DFT results

| Formula | Symmetry | System | Theory | Result | observed |
|---|---|---|---|---|---|
| atokite (SnPd₃) | - | under biaxial strain of +3.6% in the (001) plane, other dimensions fixed | r2SCAN+SOC | theoretical band gap 0.0 eV | - |
| InCo₃Mg₂ | Cmmm | - | PBEsol | volume 14 A^3/atom | - |
| CuSnF6 | P-1 | -4.5% uniaxial strain along [010], other dimensions held | r2SCAN+rVV10 | net magnetic moment μ 0.1 μB/atom | - |
| In₄AuAgCa₆ | I4/mmm | - | r²SCAN | volume 27 A^3/atom | - |
| YAlO3 | P3m1 | -2% biaxial strain in the (0001) plane | r²SCAN | elastic strain energy 10.50 meV atom⁻¹; average in-plane stress (tensile positive) -6.864 GPa | - |
| PdTa₂ | I4/mmm | - | HSE06 | volume 17 A^3/atom | - |
| ZrIn₂F₆ | C2/m | uniaxial [100] strain of +2%, laterally clamped | r²SCAN | theoretical band gap 3.0 eV | - |
| Nb₃Te₂ | I4/mmm | under biaxial strain of +2% in the (001) plane, other dimensions fixed | r2SCAN+rVV10 | density of states within about 0.2 eV of the Fermi energy 0.503 states/eV per atom | - |
| Mg2Pb3S3Se2 | R-3m | - | HISS | theoretical band gap 1.2 eV | - |
| Ta₂ZrC | Cmmm | ε_biax = +1% in the (001) plane | PET-OMat-S (machine-learned potential) | minimum optical phonon frequency ω_min at the Γ point (imaginary modes negative) 123.1 cm-1 | - |
| NiPdSi₂ | Cm | - | r²SCAN | density of states within about 0.2 eV of the Fermi energy 0.419 states/eV per atom; average v_F 5.898 10⁵ m/s; free-carrier plasma energy averaged over all directions 5.942 eV; bulk resistivity × MFP, directional mean 9.458 10⁻¹⁶ Ω m² | - |
| MoN | P63/mmc | at 3 GPa | r²SCAN | intrinsic resistivity at 300 K 17 μΩ cm | - |
| PoTeSe4 | P2/m | - | HSE06+D3(BJ) | theoretical band gap 0.6 eV | - |
| AuPt₅ | P4/mmm | ε_biax = -2.4% in the (001) plane | r²SCAN | ε_⊥ (normal to the (001) plane) 3.576 % | - |
| ordered In₀.₅Ga₀.₅S | R3m | at the lattice parameters of InGaSe₂ | rVV10 | minimum optical phonon frequency ω_min at the Γ point (imaginary modes negative) 13.07 cm-1 | - |
| NbRhNi | P63/mmc | - | LDA | formation energy per atom -0.4 eV per atom | - |
| CsLi2P | R-3m | - | PBEsol | formation energy per atom -0.5 eV per atom | - |
| SnInNaO₄ | I4̄ | - | HSE06 | theoretical direct band gap 3.497 eV | - |
| Sc3As2S | P-3m1 | +2.4% biaxial strain in the (0001) plane | rSCAN | density of states within about 0.2 eV of the Fermi energy 0.317 states/eV per atom | - |
| ordered Mg₀.₇₅Zn₀.₂₅O | Pmmm | pressure: 4 GPa | HSE06+BSE | index of refraction n at a wavelength of 589 nm accounting for electron-hole attraction 1.901 | - |
| VInO₄ | F4̄3m | - | vdW-DF2 | volume 28 A^3/atom | VInO4 (Cmcm): volume 13.53 Å³/atom (diffraction) |
| MoNbHf₄C₆ | C2/m | - | PET-OMat-S (machine-learned potential) | volume 12 A^3/atom | - |
| InAg₅ | R32 | - | LDA | minimum optical phonon frequency ω_min at the Γ point (imaginary modes negative) 72.28 cm-1 | - |
| AlGa₂Ni₂ | P3̄m1 | ε_biax = -1% in the (0001) plane | PBEsol | density of states within about 0.2 eV of the Fermi energy 0.261 states/eV per atom; elastic strain energy 2.695 meV atom⁻¹; average in-plane stress (tensile positive) -3.305 GPa | - |